First-principles data

Q: What does WC give for SrCu3Ag2 in Imm2, #44?
A: The near-Fermi-level density of states (DOS, window half-width ≈ 0.4 eV) is 0.417 states/eV per atom, the Γ-point frequency of the computational cell's topmost phonon branch is 279.8 cm^-1 and the mixing energy relative to SrAg5 and SrCu5 in the F-43m structure is 79.28 meV per atom.

Task: estimate the r2SCAN+D3(BJ)-ATM result for BaIn2O4 in I41/amd.
Answer: formation energy -2.14 eV per atom

Task: estimate the HSE06 hybrid DFT result for ordered AlSb0.5As0.5 in P4/mmm, #123 (uniaxial strain ∥ [110]: +2.4%, transverse dimensions constant) (remark: doubtful).
Answer: energy difference ΔE with respect to the unstrained lattice 5.870 meV per atom

Q: What does HSE06 hybrid DFT give for NbNi3 in Pm-3n, #223?
A: The near-Fermi-level density of states (DOS, window half-width ≈ 0.2 eV) is 0.494 states/eV per atom.

Task: estimate the DFT (PBEsol) result for Mg2Al in P63/mmc, #194.
Answer: formation energy 0.04 eV per atom

Task: estimate the PBEsol+D3(BJ)-ATM result for Sr3PBr3 in Pm-3m, #221 (remark: doubtful).
Answer: average high-frequency dielectric constant 5.013 and static refractive index n(0) averaged over directions 2.239

Experiment gives unstrained WN (P-6m2) a volume of 10.23 Å³/atom (diffraction).
Task: estimate the LAK result for WN in Pm-3m, #221 ((001) biaxial strain, ε = -1%).
Answer: volume 11.6 Å³/atom

Experimentally, AlN (wurtzite, P63mc) has a thermal conductivity of 260 W/(m K).
Task: estimate the r2SCAN meta-GGA result for AlN in Fm-3m.
Answer: Tr(κ_L)/3 at 300 K 80.19 W/m·K and isotropic average of the lattice thermal conductivity tensor at 300 K in the absence of isotopic disorder 80.25 W/m·K

In experiments on unstrained MnNi3 (Cu3Au(L1_2) type, ordered, Pm-3m), the saturation moment per atom is 1.1 μB (extrapolated to 0 K, highest reported value).
Task: estimate the HSE12s result for L12 MnNi3 in Pm-3m, #221 ((001) biaxial strain, ε = -1.6%).
Answer: total magnetic moment per atom 1.67 μB/atom

Q: What does DFT (PBEsol) give for TiMoGeC3 in P3m1, #156 (+1.6% equibiaxial strain in (0001), other strain components zero) (remark: without LO-TO splitting)?
A: The highest Γ-point phonon frequency is 738 cm^-1.

Q: What does HSE06 hybrid DFT give for Zr6Cr3Ir2Au in Cmmm, #65?
A: The computed band-gap energy is 0.00 eV.

Task: estimate the PBEsol+SOC result for Hf3Sn in Pm-3m, #221 (remark: without LO-TO splitting).
Answer: highest Γ-point phonon frequency 160 cm^-1

Q: What does DFT (PBEsol) give for CsCl-type FeAl?
A: The total magnetic moment per atom is 0.35 μB/atom.

Task: estimate the HSE06 hybrid DFT result for Fe3GaSn2 in P6/mmm, #191.
Answer: total magnetic moment per atom 0.00 μB/atom

Task: estimate the DFT (PBEsol) result for BaGaAlTe4 in P4/nbm, #125.
Answer: Debye temperature (elastic) 168.6 K

Q: What does mBEEF give for BaSr2CaSe4 in P2/m (-3% uniaxial strain along [100])?
A: The volume is 31.3 Å³/atom.